Simulation summary

Task: estimate the rev-vdW-DF2 result for fcc Ni.
Answer: lattice constant a 3.494 Å
Experiment gives it a = 3.52 Å (cubic, 300 K).

Q: What does revPBE give for type-II clathrate Na₃Si₁₇?
A: The formation energy is 0.00 eV/atom.

Task: estimate the r2SCAN meta-GGA result for L21 Ni₂NbGa.
Answer: formation energy -0.36 eV/atom

Q: What does HSE06 hybrid DFT give for monoclinic AlCl₃ in C2/m, no. 12?
A: The lattice constant a is 5.975 Å, the lattice constant b is 10.349 Å, the lattice constant c is 6.994 Å and the cell angle β is 105.75 degrees.
In experiments on it, a = 5.914, b = 10.234, c = 6.148 Å (diffraction structure refinement, on the paper's own axes).

Task: estimate the HSE06 hybrid DFT result for orthorhombic Pb₄V₂O₄(Se₂O₅)(SeO₃)₄ in Fdd2, no. 43 (using the r²SCAN-relaxed structure).
Answer: calculated least direct gap 3.61 eV

Task: estimate the B3LYP result for marcasite-type OsP₂ (using the r²SCAN-relaxed structure).
Answer: calculated least direct gap 2.20 eV

Q: What does revPBE+D3 give for hexagonal WB₄ in P6₃/mmc, no. 194?
A: The elastic constant C33 is 1032 GPa, the elastic constant C44 is 180 GPa and the elastic constant C66 is 230 GPa.

Q: What does r²SCAN0 give for CuH in P63mc?
A: The bulk modulus is 108 GPa.
Experimentally, CuH (P63mc) has a bulk modulus of 72.5 GPa (298 K, DAC XRD compression).